Simulation summary

Crystal & Space group & Case & Theory & Result & observed \\
\hline
lanthanum aluminate (LaAlO$_{3}$) & P6$_{3}$/mmc & - & SevenNet-0 (machine-learned potential) & mean atomic volume 13.8 Å^3/atom & LaAlO3 (Pm-3m): volume 11.08 Å³/atom (diffraction) \\
Al$_{5}$As$_{2}$Bi$_{3}$ & R3m & - & r2SCAN meta-GGA & mean atomic volume 28.3 Å^3/atom & - \\
In2Al & I4/mcm & - & HSE06 hybrid DFT & ΔE$_{f}$ 0.08 eV per atom & - \\
AlLaPd$_{2}$ & Pmmn & keeping the SrPd$_{2}$Al lattice & r2SCAN meta-GGA & total EPC strength λ 0.441; conduction-electron mean free path at room temperature 5.486 nm & - \\
MoRuGe & P-6m2 & - & GGA-PBEsol & D(E) averaged from about 0.2 eV below to about 0.2 eV above E$_{F}$ 0.368 states/eV per atom; Fermi velocity averaged over the Fermi surface 5.235 10⁵ m/s; modulus of rigidity (Hill average) 102.0 GPa; Young's modulus (Voigt–Reuss–Hill average) 270.0 GPa; stiffness matrix element C11 448.8 GPa; stiffness matrix element C12 271.1 GPa & - \\
Cl$_{5}$Cs$_{2}$ISn & I4mm & keeping the Cs$_{2}$GeCl$_{5}$I lattice & DD-r2SCANH & computed band gap 4.03 eV & - \\
As$_{2}$Ga$_{5}$N$_{2}$P & R3m & - & PET-OMat-S (machine-learned potential) & mean atomic volume 18.1 Å^3/atom & - \\
Ge$_{5}$Sn & P3m1 & - & DFT-LDA & wavenumber of the lowest-lying optical phonon at the Brillouin zone centre (negative if imaginary) 48.63 1/cm & - \\